SrYLuF8 in #5
functional: HSE
calculated band-gap energy: 9.36 eV

Fe5Co6Al, (001) film, about 12 Å thick ({110} on the underlying cubic axes), with Ir for the outermost Co
functional: r²SCAN
calculated band-gap energy: 0.00 eV

AgInTiS3 in #63
functional: GGA-PBEsol
calculated band-gap energy: 0.00 eV

ScZr2Fe in Pnma, (110) surface, 7.7 Å film
functional: HSE03
calculated band-gap energy: 0.00 eV

Nb3S4 in #164
functional: HSE06+D3(BJ)
calculated band-gap energy: 0.00 eV
measured: Nb3S4 (P63/m): band gap = 0 eV (a metal, no gap)

Cd5S4Se in #82, (100) surface, 4.6 Å film
functional: HISS+SOC
calculated band-gap energy: 2.81 eV

VWAl in P3m1
functional: HSE
calculated band-gap energy: 0.00 eV

LuCuAs2 in P4/nmm, (100) surface, 9.5 Å film
functional: vdW-DF
calculated band-gap energy: 0.00 eV

Sc4AsPSb2 in #123
functional: HISS
calculated band-gap energy: 0.00 eV

IrCo in Pnma, (100) surface, 9.1 Å film
functional: r2SCAN+rVV10
calculated band-gap energy: 0.00 eV

SrO in P63/mmc, (10-11) surface, 11.9 Å film
functional: N12-SX
calculated band-gap energy: 3.07 eV
measured: bulk SrO (Fm-3m): band gap = 5.7 eV

Ru4Pt3 in #139, (110) surface, 9.5 Å film
functional: r2SCAN+D3(BJ)-ATM+SOC
calculated band-gap energy: 0.00 eV